With PET-OMAD-S (machine-learned potential), we obtain for SrZrO3 (R3c) a mean atomic volume of 13.7 Å³ per atom. Experiment gives SrZrO3 (Pnma) a volume of 13.79 Å³/atom (diffraction).
With r2SCAN+SOC, we obtain for Y2CuAgSn (Amm2) (at 6 GPa) a mean atomic volume of 21.0 Å³ per atom.
Calculations on MgCdSe2 (P4/mmm) with HSE06 yield a mean atomic volume of 21.9 Å³ per atom.
With rVV10, we obtain for NbW3S8 (R-3m) a mean atomic volume of 19.0 Å³ per atom.
With r²SCAN, we obtain for Ba4AsSe2Cl (P2/m) a mean atomic volume of 36.6 Å³ per atom.
With r2SCAN+rVV10, we obtain for W2O2Cl3F3 (Pm) a mean atomic volume of 20.2 Å³ per atom.
With r²SCAN, we obtain for SrMgS2O8 (R-3) (-1.5% (0001) biaxial strain) a mean atomic volume of 11.6 Å³ per atom.
Calculations on InGaPSb (P2221) with vdW-DF3-opt2 yield a mean atomic volume of 27.4 Å³ per atom.
Calculations on Ba2Al7Sn (P-4m2) with AM05 yield a mean atomic volume of 23.8 Å³ per atom.
With AM05, we obtain for RbLi2As (Fm-3m) a mean atomic volume of 21.5 Å³ per atom.
With optB88-vdW, we obtain for Cs4PdPtH4 (Cmmm) a mean atomic volume of 26.6 Å³ per atom.
With HSE06, we obtain for In3BN4 (P-43m) a mean atomic volume of 12.4 Å³ per atom.
Calculations on CaZn4Se4Te (Imm2) with r²SCAN yield a mean atomic volume of 26.1 Å³ per atom.
Calculations on P2O (Pnma) with LDA yield a mean atomic volume of 14.1 Å³ per atom.
With r2SCAN+D3(BJ), we obtain for montroydite (HgO) (+1% (001) biaxial strain) a mean atomic volume of 16.4 Å³ per atom. When unstrained HgO (Pnma) is measured, the volume is 16.07 Å³/atom (diffraction).
With AM05, we obtain for MgZrN2 (I41/amd) (-1% (001) biaxial strain) a mean atomic volume of 11.1 Å³ per atom.
With r²SCAN, we obtain for CuInC4N4 (P-43m) a mean atomic volume of 22.1 Å³ per atom.
With r²SCAN, we obtain for SC16 GaAs (+1% [001] uniaxial strain) a mean atomic volume of 21.2 Å³ per atom. As measured, unstrained GaAs (F-43m) has a volume of 22.59 Å³/atom (diffraction).
Calculations on Sn5Si2C (P3m1) (at 8 GPa) with PBEsol yield a mean atomic volume of 23.1 Å³ per atom.
With vdW-DF-cx, we obtain for t-LaVO4 a mean atomic volume of 15.2 Å³ per atom. Experiment gives LaVO4 (P21/c) a volume of 13.90 Å³/atom (293 K, diffraction).
With r²SCAN, we obtain for Ti2V3C4 (C2/m) (at 4 GPa) a mean atomic volume of 10.1 Å³ per atom.
With optPBE-vdW, we obtain for Zr2Te (P63/mmc) a mean atomic volume of 24.8 Å³ per atom.
With MS0, we obtain for CsRb2At3 (P-3m1) (+1% (0001) biaxial strain) a mean atomic volume of 58.2 Å³ per atom.
Calculations on Ga2PAs (P21/m) with r²SCAN yield a mean atomic volume of 21.7 Å³ per atom.
With PET-MAD-S 1.6 (machine-learned potential), we obtain for TaNb5Si2 (P-4m2) a mean atomic volume of 16.7 Å³ per atom.
Calculations on Ti3Te (Pm-3m) with LDA yield a mean atomic volume of 16.6 Å³ per atom.
Calculations on In4AlN5 (R3m) (-4.5% [1-100] uniaxial strain) with GFN1-xTB (tight binding) yield a mean atomic volume of 16.1 Å³ per atom.
With rVV10, we obtain for Sb4Te4I3Cl (Cm) a mean atomic volume of 36.5 Å³ per atom.
With HSE06, we obtain for Y2C electride (R-3m) (-0.8% biaxial strain in the (0001) plane) a mean atomic volume of 22.8 Å³ per atom. Measurements on unstrained Y2C (R-3m) find a volume of 22.71 Å³/atom (diffraction).
Calculations on ZrAgAl (P-6m2) (+1.5% [0001] uniaxial strain) with MACE-MPA-0 (machine-learned potential) yield a mean atomic volume of 19.0 Å³ per atom.
With TM, we obtain for Sc2PdAu (Fm-3m) a mean atomic volume of 18.5 Å³ per atom.
With LDA, we obtain for NaLi3Sr2Se4 (Cm) a mean atomic volume of 23.2 Å³ per atom.